First-principles data

| formula | symmetry | system | observed | method | remark | volume [Å³/atom] |
|---|---|---|---|---|---|---|
| LaPdGa2 | Cmmm | -2% uniaxial strain along [001] | - | MACE-MPA-0 (machine-learned potential) | - | 21.5 |
| Bi2Se | P-3m1 | - | - | GFN1-xTB (tight binding) | doubtful: it relaxed to a cell whose proportions differ from the given one's by over 8% | 28.4 |
| Fe5Co2Pt2Ni | P4/mmm | uniaxial strain ∥ [110]: +2% | - | PBEsol | - | 12.0 |
| InB2N3 | Cm | - | - | PET-OMAD-S (machine-learned potential) | - | 10.6 |
| ZrTaNb2N4 | P-6m2 | uniaxial strain ∥ [0001]: -1.5% | - | rev-vdW-DF2 | - | 10.9 |
| Mn3NiN | P-4m2 | +2.4% (001) biaxial strain | unstrained Mn3NiN (Pm-3m): volume = 11.74 Å³/atom (diffraction) | PBEsol | - | 10.8 |
| PtGe | F-43m | - | PtGe (Pnma): volume = 16.14 Å³/atom (diffraction) | PBEsol | doubtful | 21.4 |
| WMo3N4 | P2/m | - | - | PET-OMAD-S (machine-learned potential) | - | 9.8 |